NaLi2Cl3 (P4_2/mnm, no. 136), compare: mixture / LDA against the same mixture / energy in LDA above the mixture of its competing phases: 78 meV per atom
OsPS (P2_1/c, no. 14) / DFT (r2SCAN) / density: 9.12 g/cm³ / energy above competing phases: -91 meV/atom / cohesive energy: 5.46 eV/atom [lab value: density = 9.24 g/cm³ (arsenopyrite type, 298 K, X-ray density)]
BaGeTeO6 (P312, no. 149) / r2SCAN+rVV10 / net magnetic moment: 0.00 μB per atom
(HNO3)2(Cl2) (P2_1/c, no. 14) / r2SCAN+D4 / formation energy: -0.41 eV per atom
CsFeF6 (R-3, no. 148), metal: Li / r2SCAN+U / reduction limit against Li: 5.81 V / capacity for Li of the first step of reduction: 155 mAh/g
Cs2CaMoF6 (Fm-3m, no. 225) / DFT (r2SCAN) / largest atomic moment: 1.15 μB / magnetisation: 0.00 T
Rb2LiWCl6 (P-6m2, no. 187) / DFT (r2SCAN) / density: 3.67 g/cm³ / energy above competing phases: 49 meV/atom / cohesive energy: 3.60 eV/atom
FeCr3S6 (R-3) / DFT (PBE) / volume: 15.9 Å³ per atom
KCu4Se3 (P4/mmm, no. 123) / DFT (r2SCAN) / shear modulus: 16 GPa / Young's modulus: 44 GPa [lab value: shear modulus = 13 GPa (polycrystal, from ultrasonic sound velocities)]
wolframite-type InVO4 / DFT (r2SCAN) / density: 5.79 g/cm³ / energy above competing phases: 57 meV/atom / cohesive energy: 5.30 eV/atom [lab value: InVO4 (phase not stated): density = 4.61 g/cm³ (crystalline phase)]
FeNbTe3 (P21/m) / r2SCAN+rVV10 / largest atomic moment: 2.85 μB / magnetisation: 0.00 T / lead of parallel spins over the best other order: -82 meV per magnetic atom
HgIBr (Pmn2_1, no. 31) / r2SCAN+rVV10 / net magnetic moment: 0.00 μB per atom